First-principles data

| formula | symmetry | system | theory | work function φ [eV] | observed |
|---|---|---|---|---|---|
| IrNiGe2 | Pmn21 | (100) surface, 3.6 Å film | GGA-PBEsol | 4.69 | - |
| WMoN2 | Imm2 | (100) surface, 5.7 Å film | GGA-PBE | 4.51 | - |
| 4Hb-tantalum diselenide | P6_3/mmc | freestanding sheet, 3-layer | r²SCAN | 4.81 | - |
| PtNiGe2 (010) | Pmn2_1 | thickness t = 16.7 Å | r²SCAN | 4.77 | - |
| iron (001) | Im-3m | thickness t = 13.8 Å | WC | 4.08 | work function = 4.68 eV (bcc, single crystal, (001) face) |
| TaAsP | C2/m | (100) surface, 4.0 Å film | GGA-PBE | 5.14 | - |
| tellurium | - | (0001)-cut slab, ≈14 Å thick, Te → S substitution at the outermost Te sites | PBEsol+D3(BJ) | 5.36 | - |
| palladium | - | (001)-cut slab, ≈10 Å thick, Pd → Co substitution at the outermost Pd sites | GGA-PBE | 4.00 | - |
| Pd3Cu (100) | I4/mmm | thickness t = 3.8 Å | GGA-PBEsol | 5.15 | - |
| Sc2Ge2S5 | - | arsenic dopant on a sulfur site (next to 6 Ge) in a sheet, doped with 20% arsenic | LAK | 7.00 | - |
| alpha-magnesium metal (0001) | - | thickness t = 15.4 Å | GGA-PBEsol | 3.71 | work function = 3.84 eV (hcp, (0001) face) |
| B6N3As2P (10-10) | P31m | thickness t = 4.5 Å | GGA-PBEsol | 5.33 | - |